First-principles data

formula  symmetry  system  theory  calculated widest gap near the Fermi level [eV]  calculated gap between filled and empty levels [eV]  lab value
GeSi2  P-1  neutral Si-on-Ge antisite (next to 1 Ge and 3 Si), 24-atom cell  DFT-PBE  0.528  0.528  -
Sc2MgSe4  I41/amd  S_Se defect, on 1 of 16 sublattice sites  PBE0  2.760  2.760  undoped Sc2MgSe4 (Fd-3m): band gap 2.3 eV (powder, optical absorption)